Relaxed structures from a DFT study of Pb on In's site in In2O3 (Ia-3); C2-symmetric In site

They can include metastable forms, forms that only their symmetry keeps from distorting, and reference structures, such as a clean host or a free molecule. Many lattices were held, and may come from another functional.

A supercell with the defect (31 In, 48 O and 1 Pb atoms, charge +1), relaxed in r2SCAN:
80
Lattice="0 0 -10.1756 0 10.1756 0 10.1756 0 0" pbc="T T T"
O 3.658 1.338 -9.21
O 6.519 3.749 -9.206
O 1.419 6.444 -9.199
O 8.763 8.829 -9.203
O 6.421 0.97 -8.75
O 9.201 1.424 -8.835
O 0.97 3.669 -8.833
O 3.743 4.106 -8.751
O 8.824 6.053 -8.752
O 6.054 6.518 -8.838
O 4.111 8.745 -8.826
O 1.341 9.206 -8.751
In 5.11 2.565 -7.985
In 10.149 7.607 -7.962
Pb 2.889 0 -7.632
In 7.974 0 -7.632
In 2.203 5.088 -7.632
In 7.287 5.088 -7.632
In 10.149 2.569 -7.301
In 5.11 7.61 -7.28
O 1.341 0.969 -6.513
O 8.824 4.122 -6.512
O 3.744 6.07 -6.513
O 6.421 9.205 -6.513
O 4.112 1.431 -6.439
O 6.054 3.657 -6.426
O 0.971 6.506 -6.43
O 9.201 8.752 -6.429
O 8.764 1.347 -6.062
O 1.419 3.731 -6.064
O 6.52 6.426 -6.057
O 3.659 8.838 -6.054
In 5.11 0.003 -5.066
In 2.53 2.225 -5.053
In 7.636 2.89 -5.083
In 5.092 5.091 -5.082
In 10.171 5.084 -5.084
In 2.53 7.27 -5.076
In 7.634 7.968 -5.082
In 10.153 10.169 -5.064
O 6.52 1.346 -4.116
O 3.665 3.751 -4.114
O 8.749 6.429 -4.116
O 1.428 8.832 -4.119
O 3.745 0.975 -3.672
O 0.968 1.422 -3.747
O 9.205 3.66 -3.746
O 6.432 4.118 -3.661
O 1.34 6.053 -3.658
O 4.114 6.52 -3.748
O 6.06 8.746 -3.742
O 8.828 9.196 -3.652
In 5.095 2.552 -2.884
In 10.174 7.625 -2.886
In 2.205 0 -2.544
In 7.291 0 -2.544
In 2.887 5.087 -2.544
In 7.975 5.088 -2.544
In 10.173 2.55 -2.203
In 5.095 7.623 -2.203
O 8.828 0.979 -1.436
O 1.34 4.122 -1.43
O 6.432 6.058 -1.427
O 3.745 9.2 -1.417
O 6.06 1.428 -1.346
O 4.113 3.655 -1.34
O 9.206 6.516 -1.343
O 0.968 8.753 -1.341
O 1.428 1.343 -0.969
O 8.749 3.746 -0.973
O 3.665 6.424 -0.975
O 6.52 8.829 -0.971
In 10.153 0.006 -0.024
In 7.634 2.207 -0.006
In 2.53 2.906 -0.012
In 5.092 5.084 -0.006
In 10.171 5.091 -0.004
In 7.636 7.285 -0.005
In 2.53 7.95 -0.035
In 5.11 10.172 -0.023

A supercell with the defect (63 In, 96 O and 1 Pb atoms, charge +1), relaxed in r2SCAN:
160
Lattice="-10.1756 -10.1756 0 -10.1756 0 -10.1756 0 -10.1756 -10.1756" pbc="T T T"
O -11.583 -11.525 -19.38
O -14.294 -13.839 -19.009
O -16.608 -16.251 -18.929
In -13.064 -15.262 -17.805
In -12.376 -10.176 -17.807
In -15.266 -12.719 -17.467
In -10.201 -7.606 -17.475
O -16.608 -14.297 -16.692
O -13.915 -11.149 -16.691
O -8.831 -9.207 -16.69
O -16.238 -18.92 -16.616
O -14.297 -16.696 -16.603
O -11.144 -11.599 -16.606
O -18.933 -16.622 -16.239
O -13.839 -13.921 -16.238
O -11.583 -8.827 -16.235
In -12.716 -17.463 -15.262
In -15.261 -15.257 -15.262
In -17.809 -13.061 -15.264
In -12.725 -12.382 -15.262
In -10.198 -10.184 -15.241
In -5.065 -10.172 -15.237
In -7.646 -7.951 -15.228
O -13.836 -19.004 -14.287
O -16.685 -16.603 -14.29
O -11.602 -13.921 -14.294
O -8.748 -11.52 -14.302
O -13.834 -8.833 -14.297
O -11.15 -16.69 -13.92
O -16.237 -13.837 -13.92
O -14.294 -11.6 -13.92
O -6.434 -9.201 -13.851
O -9.21 -8.755 -13.926
O -11.144 -6.516 -13.921
O -13.92 -16.233 -13.839
O -19.007 -14.292 -13.837
O -8.837 -14.298 -13.833
O -11.524 -11.157 -13.831
In -15.257 -17.801 -13.056
In -10.177 -12.725 -13.059
In -17.466 -15.263 -12.72
In -12.378 -15.263 -12.72
In -13.062 -10.173 -12.726
In -7.973 -10.181 -12.718
In -2.886 -10.178 -12.713
In -12.375 -5.088 -12.72
In -10.177 -17.801 -12.379
In -15.257 -12.726 -12.384
In -5.088 -12.721 -12.372
In -10.177 -7.631 -12.374
O -11.524 -19.37 -11.608
O -8.837 -16.229 -11.606
O -13.92 -14.294 -11.6
O -16.61 -11.151 -11.588
O -6.428 -11.146 -11.606
O -11.52 -9.206 -11.606
O -8.831 -6.059 -11.602
O -11.15 -13.837 -11.519
O -19.385 -11.596 -11.513
O -9.203 -11.603 -11.524
O -4.119 -8.751 -11.519
O -14.29 -8.745 -11.522
O -6.061 -6.514 -11.519
O -11.144 -3.66 -11.518
O -13.835 -11.523 -11.152
O -8.75 -8.832 -11.154
O -11.602 -16.606 -11.145
O -16.685 -13.924 -11.149
O -6.516 -13.923 -11.148
O -3.658 -11.518 -11.142
O -11.602 -6.431 -11.15
In -10.198 -20.343 -10.198
In -7.646 -17.444 -10.189
In -10.18 -15.257 -10.177
In -12.716 -13.064 -10.177
In -17.821 -12.4 -10.212
In -7.633 -12.377 -10.175
In -15.241 -10.179 -10.202
In -10.176 -10.178 -10.177
In -5.089 -10.175 -10.172
In -12.712 -7.974 -10.18
In -2.55 -7.97 -10.177
In -7.633 -7.29 -10.175
In -10.177 -5.091 -10.179
In -5.085 -5.094 -10.177
In -12.72 -2.889 -10.179
O -8.749 -13.921 -9.204
O -11.607 -11.518 -9.203
O -16.693 -8.839 -9.211
O -6.514 -8.83 -9.203
O -13.83 -6.429 -9.21
O -3.663 -6.43 -9.201
O -8.758 -3.729 -9.2
O -9.205 -16.686 -8.832
O -14.297 -13.831 -8.836
O -16.237 -11.608 -8.823
O -6.061 -11.601 -8.834
O -8.835 -11.147 -8.751
O -13.935 -9.208 -8.751
O -0.969 -8.752 -8.833
O -11.153 -8.749 -8.833
O -9.205 -6.509 -8.833
O -11.525 -4.124 -8.753
O -11.523 -14.291 -8.747
O -3.74 -9.202 -8.749
O -6.432 -6.054 -8.748
O -8.831 -0.969 -8.75
In -10.177 -12.719 -7.973
In -15.238 -7.609 -7.988
In -5.091 -7.632 -7.971
In -10.201 -2.569 -7.965
In -7.974 -15.261 -7.632
Pb -17.459 -10.176 -7.632
In -12.377 -10.176 -7.632
In -7.292 -10.176 -7.632
In -7.974 -5.09 -7.631
In -2.888 -5.09 -7.634
In -10.177 -7.632 -7.291
In -5.063 -2.567 -7.275
O -13.935 -11.144 -6.513
O -8.836 -9.204 -6.513
O -11.522 -6.06 -6.516
O -1.349 -6.052 -6.51
O -6.433 -4.101 -6.51
O -9.206 -13.842 -6.431
O -11.153 -11.602 -6.43
O -6.062 -8.75 -6.43
O -4.117 -6.512 -6.43
O -9.205 -3.664 -6.431
O -6.514 -11.522 -6.061
O -11.607 -8.834 -6.06
O -8.749 -6.43 -6.06
O -3.655 -3.747 -6.053
O -6.517 -1.337 -6.052
In -12.712 -12.377 -5.083
In -10.176 -10.174 -5.086
In -5.089 -10.176 -5.091
In -7.633 -7.975 -5.088
In -2.544 -7.286 -5.085
In -10.18 -5.094 -5.087
In -5.087 -5.091 -5.083
In -0.001 -5.085 -5.085
In -7.646 -2.908 -5.075
O -8.75 -11.519 -4.11
O -6.516 -6.429 -4.116
O -1.426 -3.745 -4.114
O -11.519 -11.145 -3.658
O -6.429 -9.205 -3.658
O -9.203 -8.748 -3.74
O -3.744 -6.059 -3.659
O -6.061 -3.656 -3.747
O -4.114 -1.431 -3.741
In -10.177 -12.72 -2.889
In -5.088 -7.631 -2.892
In -7.974 -10.17 -2.545
In -7.288 -5.088 -2.544
O -3.744 -4.116 -1.429
O -6.061 -6.52 -1.341
O -8.748 -8.831 -0.962
In -5.087 -5.085 -0.005

A supercell with the defect (31 In, 48 O and 1 Pb atoms, charge +1), relaxed in HSE06:
80
Lattice="0 0 -10.1514 0 10.1514 0 10.1514 0 0" pbc="T T T"
O 3.642 1.33 -9.177
O 6.501 3.739 -9.182
O 1.414 6.432 -9.175
O 8.745 8.808 -9.179
O 9.177 1.42 -8.813
O 0.968 3.663 -8.811
O 6.04 6.502 -8.816
O 4.096 8.735 -8.798
O 6.405 0.97 -8.73
O 3.732 4.093 -8.731
O 8.802 6.042 -8.731
O 1.347 9.19 -8.724
In 5.097 2.559 -7.965
In 10.126 7.59 -7.945
Pb 2.885 0 -7.613
In 7.956 0 -7.614
In 2.196 5.076 -7.614
In 7.268 5.076 -7.613
In 10.126 2.561 -7.282
In 5.097 7.592 -7.262
O 1.347 0.961 -6.503
O 8.802 4.11 -6.496
O 3.733 6.059 -6.496
O 6.405 9.181 -6.497
O 4.096 1.417 -6.43
O 6.039 3.649 -6.411
O 0.969 6.488 -6.416
O 9.177 8.731 -6.414
O 1.414 3.719 -6.052
O 3.642 8.822 -6.05
O 8.746 1.343 -6.049
O 6.502 6.412 -6.044
In 5.097 0.001 -5.054
In 7.617 2.884 -5.072
In 5.079 5.079 -5.069
In 10.145 5.072 -5.071
In 2.523 7.252 -5.064
In 7.615 7.95 -5.07
In 10.13 10.144 -5.054
In 2.525 2.217 -5.042
O 6.502 1.343 -4.106
O 3.656 3.74 -4.103
O 8.729 6.415 -4.104
O 1.423 8.809 -4.106
O 3.735 0.973 -3.665
O 0.968 1.417 -3.739
O 9.18 3.652 -3.736
O 6.416 4.106 -3.653
O 1.337 6.041 -3.65
O 4.101 6.504 -3.738
O 6.046 8.727 -3.733
O 8.806 9.174 -3.645
In 5.082 2.546 -2.879
In 10.149 7.607 -2.879
In 2.198 0 -2.538
In 7.273 0 -2.538
In 2.88 5.076 -2.538
In 7.956 5.076 -2.538
In 10.148 2.544 -2.197
In 5.082 7.606 -2.196
O 8.807 0.978 -1.431
O 1.337 4.11 -1.425
O 6.417 6.046 -1.422
O 3.735 9.178 -1.411
O 6.047 1.424 -1.343
O 4.101 3.648 -1.338
O 9.181 6.5 -1.34
O 0.967 8.734 -1.336
O 1.424 1.342 -0.969
O 8.729 3.737 -0.972
O 3.657 6.411 -0.974
O 6.502 8.808 -0.97
In 10.13 0.007 -0.022
In 7.615 2.202 -0.006
In 2.523 2.899 -0.011
In 5.079 5.073 -0.006
In 10.145 5.079 -0.004
In 7.617 7.267 -0.004
In 2.525 7.934 -0.033
In 5.097 10.15 -0.022

A supercell with the defect (31 In, 48 O and 1 Pb atoms, charge +1), relaxed in PBEsol:
80
Lattice="0 0 -10.1698 0 10.1698 0 10.1698 0 0" pbc="T T T"
O 3.659 1.34 -9.205
O 6.514 3.747 -9.201
O 1.416 6.44 -9.192
O 8.759 8.824 -9.196
O 9.194 1.422 -8.83
O 0.97 3.669 -8.828
O 6.052 6.513 -8.832
O 4.109 8.74 -8.822
O 6.418 0.971 -8.747
O 3.74 4.103 -8.748
O 8.818 6.051 -8.749
O 1.338 9.198 -8.749
In 5.107 2.564 -7.982
In 10.143 7.603 -7.959
Pb 2.889 0 -7.627
In 7.971 0 -7.628
In 2.199 5.085 -7.627
In 7.28 5.085 -7.627
In 10.143 2.567 -7.295
In 5.107 7.606 -7.273
O 1.338 0.971 -6.506
O 8.818 4.119 -6.507
O 3.74 6.067 -6.507
O 6.418 9.199 -6.507
O 4.11 1.431 -6.433
O 6.051 3.657 -6.422
O 0.97 6.5 -6.427
O 9.194 8.748 -6.425
O 8.759 1.346 -6.059
O 1.416 3.729 -6.062
O 6.514 6.423 -6.054
O 3.66 8.83 -6.05
In 5.106 0.003 -5.062
In 2.528 2.221 -5.05
In 7.63 2.89 -5.081
In 5.088 5.088 -5.079
In 10.164 5.081 -5.08
In 2.528 7.264 -5.073
In 7.629 7.966 -5.079
In 10.146 10.163 -5.061
O 6.514 1.346 -4.112
O 3.664 3.749 -4.11
O 8.745 6.426 -4.112
O 1.424 8.826 -4.115
O 3.742 0.976 -3.671
O 0.968 1.42 -3.744
O 9.197 3.66 -3.743
O 6.427 4.114 -3.66
O 1.338 6.051 -3.657
O 4.11 6.514 -3.745
O 6.057 8.742 -3.739
O 8.822 9.19 -3.651
In 5.091 2.551 -2.884
In 10.167 7.621 -2.886
In 2.201 0 -2.542
In 7.284 0 -2.542
In 2.886 5.085 -2.543
In 7.972 5.085 -2.543
In 10.167 2.549 -2.2
In 5.091 7.619 -2.2
O 8.822 0.98 -1.434
O 1.338 4.119 -1.428
O 6.428 6.055 -1.425
O 3.742 9.194 -1.415
O 6.058 1.426 -1.345
O 4.109 3.655 -1.34
O 9.198 6.511 -1.342
O 0.967 8.75 -1.341
O 1.426 1.343 -0.969
O 8.745 3.744 -0.974
O 3.664 6.421 -0.976
O 6.515 8.824 -0.972
In 10.146 0.007 -0.024
In 7.629 2.205 -0.006
In 2.527 2.906 -0.012
In 5.088 5.082 -0.006
In 10.164 5.088 -0.004
In 7.631 7.279 -0.004
In 2.528 7.948 -0.035
In 5.106 10.167 -0.023
